CdSc$_{2}$Zr (space group P4/mmm)
functional: SevenNet-l3i5 (machine-learned potential)
isotropic shear modulus μ (Hill approximation): 19.31 GPa
Hill-averaged Young's modulus: 51.38 GPa
C11: 74.39 GPa
C12: 33.63 GPa
C13: 44.50 GPa
C33: 60.94 GPa

ZnSnAs$_{2}$ (space group Fdd2)
functional: LDA
calculated E$_{g}$: 0.00 eV
experiment: ZnSnAs2 (I-42d): band gap 0.7 eV (polycrystal, thermal gap from Arrhenius slope of high-temperature conductivity)

TiNi$_{6}$Ga (space group P4/mmm)
functional: LDA
N(E) within ~0.2 eV of E$_{F}$: 0.787 states/eV per atom

NaHoO$_{2}$ (space group R$\bar{3}$m)
functional: HSE06
calculated E$_{g}$: 5.24 eV

MnCo$_{3}$Ni$_{12}$ (space group P4/mmm)
functional: PET-OMat-S (machine-learned potential)
frequency of the lowest Γ-point optical mode (negative values denote imaginary frequencies): 85.45 1/cm

ordered GeS$_{0.5}$Se$_{0.5}$ (space group P4/mmm)
functional: PBEsol
C44: 32.08 GPa
Poisson's ratio ν$_{H}$ in the Hill approximation: 0.209
longitudinal sound velocity v$_{l}$ (polycrystalline): 5.111 km/s
transverse elastic wave velocity in the polycrystal: 3.099 km/s
Θ$_{D}$ (elastic): 374.1 K

B$_{2}$In$_{3}$N$_{4}$P (space group I$\bar{4}$m2)
functional: rMS-RPBEl
remark: doubtful: the gap is so narrow that the bands may be crossed or inverted
calculated minimum direct energy gap: 0.033 eV

ordered Mo$_{0.75}$W$_{0.25}$Se$_{3}$ (space group Cm)
functional: rev-vdW-DF2
threshold energy for strong absorption (10 per micrometer): 0.905 eV
reflectance at 589 nm: 45.32 %
n at 589 nm: 3.440
extinction coefficient at 589 nm: 2.335
n at 193 nm: 1.220
extinction coefficient at 193 nm: 1.194

K$_{2}$FeO$_{4}$ (space group Cmcm)
functional: mBJ
net spin moment: 0.29 μ_B/atom

NiCu$_{5}$Sn$_{2}$ (space group Pmm2)
functional: TPSS
N(E) within ~0.2 eV of E$_{F}$: 0.341 states/eV per atom

ordered Mg$_{0.5}$Cd$_{0.5}$Cl (space group C2/m)
functional: optB86b-vdW
volume: 25.9 Å^3/atom

BaAl2ZrO6 (space group P4/mmm), at 10 GPa
functional: optB88-vdW
volume: 10.1 Å^3/atom

Cd5S3SeTe (space group R3m), at 4 GPa
functional: PBEsol
N(E) within ~0.2 eV of E$_{F}$: 0.143 states/eV per atom

Ac2OH4 (space group R-3m)
functional: r2SCAN
Θ$_{D}$ (elastic): 281.1 K

KYbBr3 (space group Pm-3m), +0.75% biaxial strain in the (111) plane
functional: r2SCAN
volume: 35.3 Å^3/atom

Sn$_{3}$HfO$_{8}$ (space group C222)
functional: vdW-DF2
remark: doubtful
m$_{h}$* (harmonic average over directions): 4.308 m_0

CrMoPt$_{6}$ (space group P$\bar{6}$m2)
functional: LDA
calculated E$_{g}$: 0.00 eV

VFe3 (space group Pm-3m)
functional: MACE-MPA-0 (machine-learned potential)
C11: 86.55 GPa
C12: 103.8 GPa
C44: 106.9 GPa

SrV$_{2}$O$_{5}$ (space group Pmmn)
functional: TASK
net spin moment: 0.00 μ_B/atom

Sn$_{5}$SSe$_{3}$Te (space group I4mm), at 1.5 GPa
functional: HSE06
remark: doubtful: the gap is so narrow that the bands may be crossed or inverted
calculated E$_{g}$: 0.08 eV

Nb$_{2}$CrAg (space group P4/mmm)
functional: r2SCAN
volumetric mass density: 8.744 g cm⁻³
nearest-neighbor distance averaged over all atoms: 2.711 angstrom
a-axis length: 2.995 angstrom
c-axis lattice parameter: 7.320 angstrom
⟨d⟩ from the Nb site to its 13 NNs: 2.885 angstrom

ordered Al$_{0.5}$Ga$_{0.5}$Te (space group P4/nmm), -0.5% biaxial strain in the (001) plane
functional: AM05
remark: doubtful: the k-mesh, or the interpolation on it, may be too coarse
N(E) within ~0.2 eV of E$_{F}$: 0.424 states/eV per atom

LaLiCdAs$_{2}$ (space group P3m1), +1.5% biaxial strain in the (0001) plane, other dimensions held
functional: HSE06
nearest-neighbor distance averaged over all atoms: 2.786 angstrom
shortest Li–neighbor distance in the first coordination shell: 2.731 angstrom
distance from Li to its farthest first-shell neighbor: 3.141 angstrom

PdCoPt$_{2}$ (space group P4/mmm)
functional: EAM (force field)
isotropic shear modulus μ (Hill approximation): 76.53 GPa
Hill-averaged Young's modulus: 209.8 GPa
C11: 333.6 GPa
C12: 233.9 GPa
C13: 239.8 GPa
C33: 342.4 GPa